DFT results

Q: What does GGA-PBEsol give for tetragonal NiAgBi₄ [P4/mmm, No. 123]?
A: The volume is 25.9 Å3/atom.

Q: What does r²SCAN+rVV10+SOC give for tetragonal BaAgCuPb₂ [P4/nmm, No. 129]?
A: The volume is 26.0 Å3/atom.

Q: What does TM give for rhombohedral BaLa₂Pt [R3̄m, No. 166]?
A: The volume is 39.7 Å3/atom.

Q: What does PET-OMat-S (machine-learned potential) give for monoclinic HfV₂Te₄ [C2/m, No. 12] (remark: not the ground state)?
A: The volume is 26.1 Å3/atom.

Task: estimate the MACE-MPA-0 (machine-learned potential) result for tetragonal U₄Te₃O₄ [I4/mmm, No. 139] (uniaxially strained by +3% along [001]).
Answer: volume 20.4 Å3/atom

Task: estimate the GGA-PBEsol result for InGa2Sb3N6 [Amm2].
Answer: volume 15.1 Å3/atom

Q: What does PET-OMAD-S (machine-learned potential) give for InGa4AlN6 [P3]?
A: The volume is 11.8 Å3/atom.

Q: What does PET-OMat-S (machine-learned potential) give for HfCoNiSi3 [R3m] (+1% biaxial strain in the (0001) plane)?
A: The volume is 14.8 Å3/atom.

Task: estimate the r²SCAN result for MgAl2Se4 [Ama2].
Answer: volume 25.5 Å3/atom

Task: estimate the revM06 result for LiAlS2 [I-42d].
Answer: volume 19.6 Å3/atom

Q: What does GGA-PBEsol give for tetragonal Y₂FeO₄ [I4/mmm, No. 139] (under an applied pressure of 4 GPa)?
A: The volume is 11.3 Å3/atom.

Task: estimate the rSCAN result for PdCd [Pm-3m].
Answer: volume 17.0 Å3/atom
When PdCd (P4/mmm) is measured, the volume is 16.64 Å³/atom (diffraction).

Q: What does r²SCAN give for tetragonal Ru₂NiGe₂ [I4mm, No. 107]?
A: The volume is 13.1 Å3/atom.

Task: estimate the SevenNet-0 (machine-learned potential) result for tetragonal Hf₃Au₅ [P4/mmm, No. 123].
Answer: volume 19.0 Å3/atom

Task: estimate the WC result for orthorhombic H₃GaNF₃ [Aem2, No. 39] ((010) biaxial strain, ε = +2.25%).
Answer: volume 9.2 Å3/atom
Measurements on unstrained H3GaNF3 (Aem2) find a volume of 9.14 Å³/atom (diffraction).

Task: estimate the r²SCAN result for BaSrGe4 [P2/m].
Answer: volume 26.6 Å3/atom

Task: estimate the GGA-PBEsol result for hexagonal Ti₄PbC₂Se [P6̄m2, No. 187].
Answer: volume 14.1 Å3/atom

Task: estimate the PET-MAD-S 1.6 (machine-learned potential) result for orthorhombic CsRbMgI₄ [Cmcm, No. 63].
Answer: volume 45.4 Å3/atom

Task: estimate the PET-OMat-S (machine-learned potential) result for orthorhombic CdAsP [I2₁2₁2₁, No. 24].
Answer: volume 24.8 Å3/atom

Q: What does r²SCAN give for orthorhombic ordered Cd₀.₂Hg₀.₆Zn₀.₂Se [Imm2, No. 44]?
A: The volume is 28.0 Å3/atom.

Task: estimate the r²SCAN result for tetragonal Pd₆NiBi [P4/mmm, No. 123] (uniaxially strained by +2% along [001]) (remark: doubtful).
Answer: volume 15.7 Å3/atom

Q: What does HSE give for Hf3NiC [Cmcm]?
A: The volume is 16.1 Å3/atom.

Q: What does LDA give for hexagonal lanthanum oxide [P3̄m1, No. 164] ((112̄0) biaxial strain, ε = -2%)?
A: The volume is 15.5 Å3/atom.
Experiment gives unstrained La2O3 (Ia-3) a volume of 18.62 Å³/atom (diffraction).

Q: What does GGA-PBEsol give for monoclinic BaSrZr₃O₈ [Cm, No. 8]?
A: The volume is 15.7 Å3/atom.